{"formula": "cesium hexaiodozirconate", "sg": "#225", "case": "under biaxial strain of -1.6% in the (001) plane", "xc": "PBE0@PBE", "calculated VBM–CBM gap [eV]": 3.53}
{"formula": "brucite (H2MgO2)", "xc": "rVV10", "calculated VBM–CBM gap [eV]": 4.17}
{"formula": "Ga5AlP6", "sg": "#156", "case": "under biaxial strain of -1% in the (0001) plane", "xc": "DFT-LDA", "calculated VBM–CBM gap [eV]": 1.22}
{"formula": "sodium bismuth disulfide", "sg": "#166", "xc": "HSE06+D3(BJ)", "calculated VBM–CBM gap [eV]": 2.14, "experiment": "NaBiS2 (alloy, Fm-3m): band gap 1.4 eV (nanostructure, optical absorption)"}
{"formula": "MgCdPI", "sg": "#156", "case": "under biaxial strain of +0.5% in the (0001) plane", "xc": "r²SCAN+D3(BJ)", "calculated VBM–CBM gap [eV]": 0.84}
{"formula": "ReWS3Se", "case": "sheet, on the lattice of NbWS3Se", "xc": "r2SCAN meta-GGA", "calculated VBM–CBM gap [eV]": 0.00}
{"formula": "B2 CoFe", "sg": "Pm-3m", "case": "+2.4% uniaxial strain along [001], other dimensions held", "xc": "DFT-LDA", "calculated VBM–CBM gap [eV]": 0.00, "experiment": "unstrained CoFe (phase not stated): band gap 0 eV (metallic, no gap)"}
{"formula": "NaMoO2", "sg": "R-3m", "case": "+1.5% biaxial strain in the (11-20) plane, other dimensions held", "xc": "DFT-LDA", "calculated VBM–CBM gap [eV]": 0.00}